compound; symmetry; system; measured; theory; remark; result
SnPdSe4; P2_1/c; -; -; rVV10; -; "DOS near E_F (about ±0.4 eV) 0.460 states/eV per atom; G_Hill 12.05 GPa; polycrystalline Young's modulus (Hill) 33.69 GPa; total energy with respect to the C2/m structure 66.50 meV atom⁻¹; Poisson's ratio from the Hill-averaged bulk and shear moduli 0.398; v_L (polycrystal) 3.460 km/s"
V2BaO5; C2/m; -; -; r²SCAN; -; net magnetization 0.25 μB/atom
SnMo2C; R3m; -; -; HSE06; -; "DOS near E_F (about ±0.2 eV) 0.544 states/eV per atom; avg. Fermi velocity v_F 4.876 10⁵ m/s"
IrMoNb2; Fm-3m; -; -; PET-OMat-S (machine-learned potential); -; softest optical mode frequency at q = 0 (negative if unstable) 132.3 cm-1
NiCr8; I4/mmm; -; -; r²SCAN; -; "mass per unit volume 7.751 g/cm^3; nearest-neighbor distance averaged over all atoms 2.415 angstrom; length of lattice vector a 8.443 angstrom; cell length c 2.853 angstrom; avg. 1NN shell distance (Cr site) 2.546 angstrom"
GaAlCu2SSe3; P1; -; -; MACE-MPA-0 (machine-learned potential); -; formation energy -0.60 eV per atom
GeSbTe3; R3m; -; -; rev-vdW-DF2; -; volume 30.2 Å3/atom
Al4CuNb5; P4/mmm; -0.8% biaxial strain in the (110) plane; -; GGA-PBEsol; -; "DOS near E_F (about ±0.2 eV) 0.600 states/eV per atom; E_strained − E_unstrained 0.360 meV atom⁻¹; average in-plane normal stress (+ tensile, − compressive) -0.599 GPa"
WPbF6; I4/m; -; -; LDA; -; DOS near E_F (about ±0.2 eV) 1.873 states/eV per atom
SnNi2La2SiAs2; P4mm; -; -; HSE06; -; bulk modulus B 77 GPa
NiPd4Co5; P3m1; +2% uniaxial strain along [1-100]; -; LDA; -; net magnetization 1.07 μB/atom
RuFeNb6; Pm-3; -; -; WC; -; volume 16.3 Å3/atom
AlInTe2; Cm; -; -; M08-HX; -; calculated energy gap 3.21 eV
epsilon-cobalt; P4_132; -4.5% biaxial strain in the (110) plane; unstrained Co (Fm-3m): volume = 11.13 Å³/atom (291 K, diffraction); r²SCAN; -; volume 10.5 Å3/atom
AlAu6Pd; P4/mmm; -; -; PBEsol+DMFT; -; "largest long-lived d-shell local moment in the paramagnetic state 0.008 μ_B; largest instantaneous d-electron local moment 0.594 μ_B; quasiparticle mass enhancement 1/Z 1.004"
CdI2-type zirconium ditelluride; -; +0.8% uniaxial strain along [1-100]; -; LDA; -; "DOS near E_F (about ±0.2 eV) 0.328 states/eV per atom; avg. Fermi velocity v_F 4.276 10⁵ m/s"
Co3Fe2Mn2; R3m; -; -; r²SCAN; doubtful; volume 12.4 Å3/atom
CuPd2La2; C2/m; on the lattice of La2Au2Cu; -; r²SCAN; -; DOS near E_F (about ±0.2 eV) 0.676 states/eV per atom
Nb; Im-3m; -; -; rev-vdW-DF2; -; "DOS near E_F (about ±0.2 eV) 1.559 states/eV per atom; avg. Fermi velocity v_F 5.523 10⁵ m/s"
ScCuRbF6; P312; -; -; GGA-PBEsol; -; calculated energy gap 0.00 eV
Al3Ni2Ru4Ti3; P3m1; -; -; GGA-PBEsol; -; formation energy -0.73 eV per atom
hydrogen bromide phase III; -; -1.2% biaxial strain in the (001) plane; -; r²SCAN+D3(BJ); -; m_e* 0.39 m0
La4Ti3O12; R-3; +5.4% shear strain between [11-20] and [1-100]; -; GGA-PBEsol; -; "directionally averaged hole effective mass (harmonic mean) 1.175 m0; E_strained − E_unstrained 10.06 meV atom⁻¹; τ 4.960 GPa"
YScAl4N6; Pm; +1.2% uniaxial strain along [001]; -; GGA-PBEsol; -; "longest Al–X distance (X = first-shell neighbor) 2.220 angstrom; average strain perpendicular to the loading direction -0.182 %"
hexagonal palladium silicide; -; -0.75% uniaxial strain along [11-20]; -; r²SCAN; -; "DOS near E_F (about ±0.2 eV) 0.203 states/eV per atom; E_strained − E_unstrained 0.214 meV atom⁻¹; uniaxial normal stress (compression negative) -0.739 GPa"
AlMnLa3S7; P6_3; spins ferromagnetic; -; HSE12; -; calculated energy gap 3.12 eV
PbZn7O8; P3m1; -; -; r²SCAN+rVV10; -; m_e* 0.63 m0
ZrC12; Fm-3m; -; -; SevenNet-0 (machine-learned potential); -; formation energy 1.38 eV per atom
Au2BaAs2; P2_1/m; -; -; r²SCAN-L; -; DOS near E_F (about ±0.2 eV) 0.408 states/eV per atom
Ti2Si2MoC5; P3m1; P3m1 order with 25% unlike pairs; -; HSE12; -; calculated energy gap 0.00 eV
RuAgPtNiAl4; Pmmm; -; -; PET-OMat-S (machine-learned potential); -; "G_Hill 65.53 GPa; polycrystalline Young's modulus (Hill) 172.8 GPa; Poisson's ratio from the Hill-averaged bulk and shear moduli 0.319; v_L (polycrystal) 5.401 km/s; transverse acoustic velocity v_T in polycrystalline form 2.786 km/s; Debye temperature from elastic constants 385.1 K"
GaSr2P2O8F2; P2_1/c; -; -; HSE06; -; volume 12.9 Å3/atom